Computed values

- CdZn3Se3Te in Cm, -3.6% uniaxial strain along [010], other dimensions held: PW91 computed smallest direct gap 0.254 eV
- SnHfO4 in Cmmm, No. 65, +3% uniaxial strain along [100], other dimensions held: HSE06@PBE computed smallest direct gap 3.597 eV
- In2Sc2YN5 in R3m, No. 160, -0.75% uniaxial strain along [11-20]: DFT-PBE computed smallest direct gap 1.651 eV
- AlB2P3 in P3m1, No. 156, -0.5% uniaxial strain along [0001]: HSE06@PBE computed smallest direct gap 2.373 eV
- Cd3ZnSe4 in P-43m: DFT-PBEsol computed smallest direct gap 0.594 eV
- Sn2LaKO6 in P4/mmm, No. 123: DFT-PBEsol computed smallest direct gap 2.365 eV
- TiMg2GeO6 in R3, No. 146, on the lattice of Mg2SnGeO6: DFT-PBE computed smallest direct gap 3.054 eV
- Y2MgTe4 in P-6m2, No. 187, +2% biaxial strain in the (0001) plane: HSE06@PBE computed smallest direct gap 1.995 eV
- NbTaO5 in Pmm2, No. 25, +1% biaxial strain in the (100) plane: HSE06@PBE computed smallest direct gap 4.514 eV
- wurtzite zinc sulfide in P63mc, No. 186, -1.5% biaxial strain in the (0001) plane: GW (G₀W₀@PBE) computed smallest direct gap 3.220 eV; vs observed: unstrained ZnS (2H, P63mc): band gap = 3.91 eV (2 K, gap at Gamma)
- Sn4AsF4Cl in Cm, No. 8: HSE06@PBE computed smallest direct gap 1.037 eV
- SiSn in P63mc: DFT-PBE computed smallest direct gap 0.235 eV
- silicon carbide in P63/mmc, No. 194, at 4 GPa: DFT-HSE06 computed smallest direct gap 1.104 eV; vs observed: SiC (3C, F-43m) at ambient pressure: smallest direct gap = 6.0 eV (298 K)
- Ga2AlP2Sb in P3m1: PBE0 computed smallest direct gap 1.080 eV
- ordered W0.5Mo0.5S2 in R3m, No. 160, +3% biaxial strain in the (0001) plane, other dimensions held: GFN1-xTB (tight binding) (remark: doubtful: it relaxed to a cell whose proportions differ from the given one's by over 8%) computed smallest direct gap 0.860 eV; vs observed: unstrained W0.5Mo0.5S2 (alloy, P63/mmc): smallest direct gap = 1.92 eV (80 K, reflectance)
- HfGe3O8 in Immm, No. 71, on the lattice of TiGe3O8: DFT-HSE06 computed smallest direct gap 3.675 eV
- SrBaTi2O6 in Amm2: revPBE computed smallest direct gap 2.570 eV; vs observed: SrBaTi2O6 (alloy, Pm-3m): smallest direct gap = 3.96 eV (film, optical transmittance)
- cadmium metastannate in Pnma, No. 62: DFT-PBEsol computed smallest direct gap 0.829 eV; vs observed: optical gap = 3.0 eV (at an unstated temperature)
- Rb5Cl3Br2 in Immm, +1% biaxial strain in the (001) plane, other dimensions held: HSE06@PBE computed smallest direct gap 5.646 eV
- TiZrBa2O6 in P4/mmm, No. 123: PBE+U computed smallest direct gap 2.450 eV
- BiLiSCl2 in Cmcm, No. 63: DFT-r2SCAN computed smallest direct gap 2.804 eV
- AlGaIn2O6 in P-6m2, No. 187, -0.5% biaxial strain in the (0001) plane: DFT-PBE computed smallest direct gap 2.234 eV
- PbZrS3 in Pnma: DFT-HSE06 computed smallest direct gap 2.159 eV
- AgScI4 in P2/m, No. 10: DFT-HSE06 computed smallest direct gap 1.920 eV